Simulation summary

compound	space group	functional	theoretical band-gap energy [eV]	expt.
lanthanum copper oxytelluride	P4/nmm	HSE06	2.29	band gap = 2.29 eV (powder, 293 K, diffuse reflectance)